DFT results

1. monoclinic Cs1 Nb1 O8 P2 (P2$_1$/c): r2SCAN mean atomic volume 16.9 A^3/atom; vs experimental value: Cs1 Nb1 O8 P2 (C2/m): volume = 16.70 Å³/atom (diffraction)
2. Ta2Al3 (Fdd2): r2SCAN mean atomic volume 16.0 A^3/atom
3. orthorhombic Cu1 Pt2 Ta1 (Pmmn): r2SCAN mean atomic volume 14.8 A^3/atom
4. La2MgIn9 (P4/mmm): r2SCAN mean atomic volume 26.1 A^3/atom
5. C14H10BrN3O3 (P1): r2SCAN+rVV10 mean atomic volume 10.5 A^3/atom; vs experimental value: volume = 11.27 Å³/atom (298 K, diffraction)
6. Na4LiBr5 (C2/m): r2SCAN+rVV10 mean atomic volume 24.6 A^3/atom
7. orthorhombic Nb1 Rh1 Ta2 (Ama2): r2SCAN mean atomic volume 17.0 A^3/atom
8. tetragonal Gd1 Si1 Tc1 (P4/nmm): r2SCAN mean atomic volume 20.2 A^3/atom
9. triclinic C$_{11}$H$_{12}$Cl$_2$N$_6$O (P-1): r2SCAN+rVV10 mean atomic volume 9.9 A^3/atom
10. U3Pt3Sn4 (I-43d): r2SCAN mean atomic volume 23.5 A^3/atom
11. tetragonal Bi1 Cu2 Pd9 (P4/mmm): r2SCAN mean atomic volume 15.2 A^3/atom
12. trigonal As1 Ba1 Mn1 O6 (P312): r2SCAN+U mean atomic volume 13.7 A^3/atom